Calculated properties

Formula; Space group; Case; Method; Remark; Result; experiment
Ca2N2Br; C2/c; -0.5% biaxial strain in the (010) plane; DFT-r2SCAN; -; "lattice constant a 14.34 Å; b-axis lattice constant 3.956 Å; length of lattice vector c 6.508 Å; density ρ 3.468 g/cc; average nearest-neighbour interatomic distance 2.027 Å; smallest first-neighbour distance of calcium 2.235 Å"; -
Sc2IrAgAl4; Amm2; -1% biaxial strain in the (010) plane; DFT-r2SCAN; -; "lattice constant a 6.736 Å; b-axis lattice constant 4.230 Å; length of lattice vector c 9.723 Å; density ρ 5.969 g/cc; average nearest-neighbour interatomic distance 2.590 Å; smallest first-neighbour distance of scandium 2.722 Å"; -
C8H4N2S2; P21/c; -; HSE06+D3; -; "lattice constant a 3.994 Å; b-axis lattice constant 15.95 Å; length of lattice vector c 7.201 Å; density ρ 1.649 g/cc; average nearest-neighbour interatomic distance 1.263 Å; β angle of the conventional unit cell 122.4 degrees"; -
trigonal F2Ir2SeTe; #156; P3m1 site ordering, fraction of unlike pairs = 25%; r²SCAN+rVV10; doubtful: two programs disagree under rev-vdW-DF2; "lattice constant a 3.619 Å; length of lattice vector c 9.270 Å"; -
W3Mo3Ni2; P4mm; -; DFT-r2SCAN; -; "lattice constant a 3.861 Å; length of lattice vector c 7.739 Å; density ρ 13.77 g/cc; average nearest-neighbour interatomic distance 2.719 Å"; -
trigonal SSe7Sn2Ta2; #156; biaxial ε_∥ = -0.8%, (0001) plane; r²SCAN+D3(BJ); -; "lattice constant a 3.619 Å; length of lattice vector c 24.93 Å; density ρ 6.954 g/cc; average nearest-neighbour interatomic distance 2.620 Å; smallest first-neighbour distance of selenium 2.617 Å; d_max from Se to its first coordination shell 2.658 Å"; -
triclinic Ca7Ni4Sr; #1; biaxial ε_∥ = +3%, (100) plane; DFT-r2SCAN; -; "lattice constant a 7.284 Å; b-axis lattice constant 7.476 Å; length of lattice vector c 8.051 Å; density ρ 2.681 g/cc; average nearest-neighbour interatomic distance 2.715 Å; smallest first-neighbour distance of nickel 2.296 Å"; -
monoclinic C5NbZr5; #12; [001] axis strained uniaxially by -0.75%; DFT-r2SCAN; -; "lattice constant a 10.41 Å; b-axis lattice constant 4.670 Å; length of lattice vector c 6.559 Å; density ρ 6.678 g/cc; average nearest-neighbour interatomic distance 2.270 Å; smallest first-neighbour distance of carbon 2.245 Å"; -
Be2Hf; P6/mmm; +1.5% uniaxial strain along [11-20]; DFT-r2SCAN; -; "lattice constant a 3.792 Å; length of lattice vector c 3.147 Å; density ρ 8.264 g/cc; average nearest-neighbour interatomic distance 2.350 Å; smallest first-neighbour distance of beryllium 2.180 Å; d_max from Be to its first coordination shell 2.206 Å"; "unstrained Be2Hf (AlB2 type, P6/mmm): a = 3.788, c = 3.168 Å; unstrained Be2Hf (P6/mmm): density = 8.322 g/cm³ (X-ray density)"
tetragonal Co8Ta; #139; -; DFT-PBEsol; -; "lattice constant a 7.498 Å; length of lattice vector c 3.516 Å; density ρ 10.96 g/cc; average nearest-neighbour interatomic distance 2.398 Å"; -
monoclinic Al3BaCu6Eu2; #12; -; DFT-PBEsol; -; "lattice constant a 7.368 Å; b-axis lattice constant 12.75 Å; length of lattice vector c 5.714 Å; density ρ 6.196 g/cc; average nearest-neighbour interatomic distance 2.585 Å; β angle of the conventional unit cell 115.6 degrees"; -
monoclinic Al3As2GaNP; #8; -; DFT-r2SCAN; -; "lattice constant a 7.510 Å; b-axis lattice constant 7.499 Å; length of lattice vector c 6.448 Å; density ρ 3.883 g/cc; average nearest-neighbour interatomic distance 2.132 Å; β angle of the conventional unit cell 125.5 degrees"; -
rhombohedral As3Ga3In2Sb2; #160; [0001] axis strained uniaxially by +1.5%; DFT-r2SCAN; -; "lattice constant a 4.252 Å; length of lattice vector c 53.27 Å; density ρ 5.418 g/cc; average nearest-neighbour interatomic distance 2.573 Å; smallest first-neighbour distance of antimony 2.635 Å; d_max from Sb to its first coordination shell 2.828 Å"; -
monoclinic HfSe8TaTiZr; #8; P = 2 GPa; r²SCAN+D3(BJ); -; "lattice constant a 13.52 Å; b-axis lattice constant 3.600 Å; length of lattice vector c 12.51 Å; density ρ 6.972 g/cc; average nearest-neighbour interatomic distance 2.581 Å; smallest first-neighbour distance of hafnium 2.599 Å"; -
tetragonal HfO4Zr; #88; biaxial ε_∥ = +1%, (001) plane; DFT-PBEsol; -; "lattice constant a 5.099 Å; length of lattice vector c 10.27 Å; density ρ 8.305 g/cc; average nearest-neighbour interatomic distance 2.069 Å; perpendicular strain ε_⊥ along the (001) normal -0.394 %"; -
InAl4PSb4; I-4; at 1.5 GPa; DFT-HSE06; -; "lattice constant a 9.540 Å; length of lattice vector c 6.045 Å; density ρ 4.472 g/cc; average nearest-neighbour interatomic distance 2.530 Å; smallest first-neighbour distance of aluminum 2.390 Å; d_max from Al to its first coordination shell 2.649 Å"; -
HgSnSeTe; P63mc; at 3 GPa; r²SCAN+rVV10; -; "lattice constant a 4.119 Å; length of lattice vector c 16.28 Å; density ρ 7.301 g/cc; average nearest-neighbour interatomic distance 2.707 Å; smallest first-neighbour distance of mercury 2.610 Å; d_max from Hg to its first coordination shell 2.736 Å"; -
monoclinic C2H8FN4O4P; #9; -; r²SCAN+D3(BJ); -; "lattice constant a 6.608 Å; length of lattice vector c 16.06 Å; density ρ 1.848 g/cc; average nearest-neighbour interatomic distance 1.152 Å; β angle of the conventional unit cell 98.30 degrees; smallest first-neighbour distance of hydrogen 1.011 Å"; a = 6.657, b = 6.995, c = 16.288 Å (single crystal, 119.8 K, single-crystal X-ray diffraction, on the paper's own axes)
orthorhombic Bi4HfPt4Zr2; #42; -; DFT-r2SCAN; -; "lattice constant a 9.223 Å; b-axis lattice constant 9.224 Å; length of lattice vector c 12.70 Å; density ρ 12.15 g/cc; average nearest-neighbour interatomic distance 2.743 Å"; -
monoclinic Al5CoTi2; #12; -; DFT-r2SCAN; -; "lattice constant a 9.529 Å; b-axis lattice constant 5.596 Å; length of lattice vector c 5.468 Å; density ρ 4.027 g/cc; average nearest-neighbour interatomic distance 2.734 Å; β angle of the conventional unit cell 125.0 degrees"; -
hexagonal NaNbS2; #187; -; DFT-HSE06; -; "lattice constant a 3.385 Å; length of lattice vector c 7.155 Å; density ρ 4.211 g/cc; average nearest-neighbour interatomic distance 2.574 Å"; -
tetragonal CoMn4Ni4Pt; #83; biaxial ε_∥ = +2%, (001) plane; DFT-PBEsol; not the ground state; "lattice constant a 5.845 Å; length of lattice vector c 3.464 Å; density ρ 9.941 g/cc; average nearest-neighbour interatomic distance 2.462 Å; smallest first-neighbour distance of cobalt 2.475 Å; d_max from Co to its first coordination shell 2.508 Å"; -
orthorhombic Ir10MoV; #44; -; DFT-r2SCAN; -; "lattice constant a 8.235 Å; b-axis lattice constant 8.729 Å; length of lattice vector c 4.756 Å; density ρ 20.10 g/cc; average nearest-neighbour interatomic distance 2.684 Å"; -
monoclinic FeKSe2; #15; biaxial ε_∥ = -0.75%, (001) plane; DFT-r2SCAN; -; "lattice constant a 7.293 Å; b-axis lattice constant 11.68 Å; length of lattice vector c 5.667 Å; density ρ 3.795 g/cc; average nearest-neighbour interatomic distance 2.622 Å; smallest first-neighbour distance of potassium 3.423 Å"; -